Computed values

compound, space group, system, functional, remark, ionization energy [eV], experiment
(1 0 0) Sr3BaSb2O surface, #107, d_slab = 9.9 Å, r²SCAN, -, 2.54, -
ZrGe2O6, P-31m, "(10-11) surface, 12.4 Å film", r2SCAN+rVV10, -, 7.40, -
BeAg2SnTe4, I-42m, "(100) surface, 12.1 Å film", r²SCAN, -, 5.12, -
(11-20) Cd5SSe3Te surface, #160, d_slab = 8.6 Å, PBEsol, -, 5.62, -
(0 0 1) lead sesquioxide surface, #62, d_slab = 8.8 Å, r²SCAN, -, 5.26, -
ScInS2, P63/mmc, "(11-20) surface, 3.7 Å film", HSEsol, -, 6.14, -
Ga2SeS, #160, "freestanding sheet, layer count 3", rev-vdW-DF2, doubtful, 5.35, -
CsTiSeS2, P-1, "(110) surface, 13.7 Å film", LDA, -, 4.27, -
(1 0 0) barium thioaluminate surface, #97, d_slab = 15.3 Å, r²SCAN, -, 6.43, -
ZnAs2, P43212, "(001) surface, 14.5 Å film", HSEsol, -, 5.18, -
(0 1 0) Ag2GeS3 surface, #44, d_slab = 11.6 Å, BEEF-vdW, -, 5.48, -
(1 0 0) SnCdK2S4 surface, #5, d_slab = 10.6 Å, r2SCAN+D3(BJ), -, 6.04, -
ZrSe2, P63mc, "sheet, 4 layers", HSE12, doubtful, 6.36, "ZrSe2 (P-3m1): ionisation energy 6.12 eV (single crystal, (001) face, photoemission)"
GaS2, #2, "freestanding sheet, layer count 2", HISS, -, 6.11, -
(1 1 0) xenotime-type dysprosium arsenate surface, -, d_slab = 5.0 Å, PBEsol, doubtful: the cell isn't fully relaxed, 6.10, -
(11-20) Al3InPAs3 surface, #160, d_slab = 8.1 Å, HISS, -, 6.12, -
AsP5, #8, "freestanding sheet, 1 ML", LDA, doubtful, 5.20, -
(11-20) Zn2HgS3 surface, #160, d_slab = 7.8 Å, PBEsol, -, 5.98, -
(0 0 1) CdTlBr3 surface, #62, d_slab = 22.8 Å, SG4, -, 6.11, -
SrCaNF, R3m, "(11-20) surface, 10.8 Å film", r2SCAN+SOC, -, 2.70, -
(11-20) PbMgSSe surface, #187, d_slab = 8.0 Å, HISS, -, 5.85, -
P, P-3m1, "sheet, 3 layers", LDA, -, 5.23, -
(0 1 0) AlIn2P3 surface, #8, d_slab = 12.2 Å, HSE06, -, 5.81, -
(0 0 1) TiNa2O3 surface, #15, d_slab = 7.5 Å, LAK, -, 5.35, -